{"compound": "Heusler Ru₂MnSi", "method": "LAK", "remark": "not the ground state; doubtful: it includes the strain energy of another functional's geometry", "energy of formation [eV/atom]": -0.50}
{"compound": "ordered Zr₀.₅Ti₀.₅Si₀.₇₅Ge₀.₂₅", "space_group": "Pm, no. 6", "method": "MACE-MPA-0 (machine-learned potential)", "energy of formation [eV/atom]": -0.80}
{"compound": "anti-Th3P4-type La₄Sb₃", "experiment": "formation enthalpy -832.1 kJ/mol (300 K, direct-reaction isoperibol calorimetry)", "method": "PET-OMat-S (machine-learned potential)", "energy of formation [eV/atom]": -1.14}
{"compound": "ordered GaP₀.₂₅Sb₀.₇₅", "space_group": "Pmm2, no. 25", "method": "r2SCAN meta-GGA", "energy of formation [eV/atom]": -0.26}
{"compound": "SnO₂", "system": "sheet", "method": "MACE-MPA-0 (machine-learned potential)", "energy of formation [eV/atom]": -1.68}
{"compound": "Sb₈Te₉", "space_group": "R3̄m, no. 166", "method": "PBE+D3(BJ)", "energy of formation [eV/atom]": -0.11}
{"compound": "ReMo₂TaS₈", "space_group": "P3m1, no. 156", "method": "GGA-PBE", "remark": "doubtful: it includes the strain energy of another functional's geometry", "energy of formation [eV/atom]": -0.78}
{"compound": "Cu₇AuO₄", "space_group": "C2/m, no. 12", "method": "revTPSS", "remark": "doubtful: it includes the strain energy of another functional's geometry", "energy of formation [eV/atom]": -0.17}
{"compound": "ordered In₀.₂₅Ga₀.₇₅As₀.₇₅Sb₀.₂₅", "space_group": "Amm2, no. 38", "method": "GGA-PBEsol", "energy of formation [eV/atom]": -0.22}
{"compound": "Al₂In₆N₇Sb", "space_group": "Cm, no. 8", "method": "r2SCAN meta-GGA", "remark": "doubtful: it includes the strain energy of another functional's geometry", "energy of formation [eV/atom]": -0.17}
{"compound": "ordered ZrNCl₀.₅Br₀.₅", "system": "sheet", "method": "GGA-PBEsol", "energy of formation [eV/atom]": -1.91}
{"compound": "CuPt₂Co", "space_group": "P6̄m2, no. 187", "method": "GGA-PBE", "energy of formation [eV/atom]": -0.08}
{"compound": "AuMg₅", "space_group": "R32, no. 155", "method": "LAK", "energy of formation [eV/atom]": -0.18}
{"compound": "VMoS5", "space_group": "I4mm", "method": "revTPSS", "remark": "doubtful: it includes the strain energy of another functional's geometry", "energy of formation [eV/atom]": -0.13}
{"compound": "Sn₂ZrPb₃O₉", "space_group": "Pmm2, no. 25", "method": "GGA-PBEsol", "energy of formation [eV/atom]": -1.80}
{"compound": "BAl₂AsSb₂", "space_group": "P3m1, no. 156", "method": "AM05", "energy of formation [eV/atom]": 0.10}
{"compound": "CrZr₂B₂", "space_group": "P4/mbm, no. 127", "system": "ferromagnetic configuration", "method": "SCAN", "remark": "doubtful: it includes the strain energy of another functional's geometry", "energy of formation [eV/atom]": -0.55}
{"compound": "Sn₆SSe₃Te₂", "space_group": "Pm, no. 6", "method": "GGA-PBEsol", "energy of formation [eV/atom]": -0.39}
{"compound": "Ge₅Si", "space_group": "P3m1, no. 156", "method": "GGA-PBEsol", "energy of formation [eV/atom]": 0.01}
{"compound": "Ni₃CoHf₂Si₄", "space_group": "C222, no. 21", "method": "RPBE", "remark": "doubtful: it includes the strain energy of another functional's geometry", "energy of formation [eV/atom]": -0.71}
{"compound": "PbSi₂C₂Sn", "space_group": "Imm2, no. 44", "method": "WC", "remark": "doubtful: it includes the strain energy of another functional's geometry", "energy of formation [eV/atom]": 0.29}
{"compound": "WC-type NbN", "experiment": "NbN (phase not stated): formation enthalpy -56.2 kcal/mol (298 K)", "method": "GGA-PBEsol", "energy of formation [eV/atom]": -1.37}
{"compound": "CrTaN₂", "space_group": "P6̄, no. 174", "method": "GGA-PBEsol", "energy of formation [eV/atom]": -0.79}
{"compound": "CdFeCo₂", "space_group": "Fm3̄m, no. 225", "method": "revPBE", "energy of formation [eV/atom]": 0.24}
{"compound": "CdZn3F8", "space_group": "C2/m", "method": "PET-MAD-S 1.6 (machine-learned potential)", "energy of formation [eV/atom]": -2.58}
{"compound": "InScGeS", "space_group": "P3m1, no. 156", "method": "r²SCAN+rVV10", "energy of formation [eV/atom]": -0.85}
{"compound": "MnCaLi₃N₃", "space_group": "R3̄, no. 148", "method": "PET-OMat-S (machine-learned potential)", "energy of formation [eV/atom]": -0.74}
{"compound": "Nb2GeAs", "space_group": "P63/mmc", "method": "r2SCAN meta-GGA", "energy of formation [eV/atom]": -0.45}
{"compound": "Fe6PtPd", "space_group": "P4/mmm", "method": "r2SCAN meta-GGA", "remark": "doubtful: it includes the strain energy of another functional's geometry", "energy of formation [eV/atom]": -0.05}
{"compound": "FeNi", "space_group": "Pm3̄m, no. 221", "method": "DFT-LDA", "energy of formation [eV/atom]": 0.13}
{"compound": "ordered Zr₀.₅Hf₀.₅Si", "space_group": "Pmc2₁, no. 26", "method": "GGA-PBEsol", "remark": "doubtful: it includes the strain energy of another functional's geometry", "energy of formation [eV/atom]": -0.98}
{"compound": "PtCoFe₂", "space_group": "Pmmm, no. 47", "method": "PET-OMat-S (machine-learned potential)", "energy of formation [eV/atom]": -0.10}